formula, symmetry, system, functional, remark, result, lab value
GeSe2, No. 122, -, r2SCAN, -, G_Hill 12.93 GPa; Hill Young's modulus E_H 31.88 GPa; elastic modulus C11 37.12 GPa; elastic modulus C12 -0.09 GPa; elastic modulus C13 21.01 GPa; elastic modulus C33 37.21 GPa, "GeSe2 (amorphous): shear modulus = 10 GPa, Young's modulus = 27.5 GPa"
In2CaSr2Sb4, No. 12, -, r2SCAN, -, E_form -0.82 eV/atom, -
Ga2PdLa, No. 63, -, r2SCAN-L, doubtful: it includes the strain energy of another functional's geometry, E_form -0.80 eV/atom, -
ZnHg5S2Te4, No. 156, -, vdW-DF3-opt2, -, atomic volume 31.3 Å³/atom, -
AuCoCaSiGe, No. 44, 3:3 superlattice, r2SCAN, doubtful, atomic volume 17.7 Å³/atom, -
NiPtO4, P-3m1, 1 + 1 superlattice, RPA@r2SCAN, -, E_form -0.52 eV/atom, -
Bi2TaNbO8, P-1, 2 + 2 superlattice, PBEsol, -, E_form -2.27 eV/atom, -
Cu6PtNiIrCo, No. 1, 2:2 superlattice, PBEsol, -, net magnetic moment μ 0.17 μ_B/atom, -
Ga2ZnMgTi2, No. 187, 1:1 superlattice, HSE06, -, E_form -0.24 eV/atom, -
MgAl2Se4, P-42m, -, r2SCAN, -, computed bandgap 2.68 eV, -
InSH, No. 6, -, r2SCAN+D3(BJ), -, computed bandgap 2.17 eV, -
NiCoLa, No. 74, -, r2SCAN, -, net magnetic moment μ 0.32 μ_B/atom, -
Ba2CPNI2, No. 8, -, PET-OMat-S (machine-learned potential), -, Debye temperature (elastic) 126.9 K, -
BaCsSb, No. 129, -, PBEsol, -, Debye temperature (elastic) 98.60 K, -
PtGeTe, P213, -, r2SCAN, -, E_form -0.49 eV/atom, -
WPt, Pmma, -, SevenNet-0 (machine-learned potential), -, E_form -0.35 eV/atom, -
LaCaTeSe, No. 123, 1:1 superlattice, RPA@r2SCAN, -, E_form -1.87 eV/atom, -
Bi2SnGa2, No. 139, -, HSE06, doubtful: it includes the strain energy of another functional's geometry, E_form 0.15 eV/atom, -
Sn2AuCuCa, No. 10, 1:1 superlattice, HSE06, -, E_form -0.42 eV/atom, -
HgCdAs2P2, No. 5, 1:1 superlattice, HSE06, doubtful: it includes the strain energy of another functional's geometry, E_form -0.05 eV/atom, -
GaPdCoSr, No. 11, 2:2 superlattice, r2SCAN, -, E_form -0.41 eV/atom, -
Pt3Nb, No. 139, -, PET-MAD-S 1.6 (machine-learned potential), -, bulk modulus B 210 GPa, -
GaNiFe2, No. 216, -, LDA, -, atomic volume 11.0 Å³/atom, GaNiFe2 (Fm-3m): volume = 12.07 Å³/atom (diffraction)
Co4Ir2MoNb, No. 5, 2:2 superlattice, r2SCAN, -, net magnetic moment μ 0.40 μ_B/atom, -